Simulation summary

- PdSeS(010) surface (space group Pca21, no. 29), 17.1 Å film: optB88-vdW (remark: doubtful: it includes the strain energy of another functional's geometry) surface energy σ 0.83 J/m²
- CoNiAsSb (space group P3m1), (11-20) surface, 7.4 Å film: PBE (remark: doubtful: it includes the strain energy of another functional's geometry) surface energy σ 0.88 J/m²
- cubic BaZrO3 (space group Pm-3m): PET-OMAD-S (machine-learned potential) longitudinal acoustic velocity (polycrystalline average) 6.635 km/s, transverse elastic wave velocity in the polycrystal 3.842 km/s, Debye temperature ΘD from the average sound velocity 519.0 K; vs experimental value: Debye temperature = 544 K (from elastic constants, ultrasonic pulse echo)
- aluminum (Al), thin (0001)-oriented layer, about 12 Å thick, with In for the outermost Al: PBE DOS near EF (about ±0.2 eV) 0.472 states/eV per atom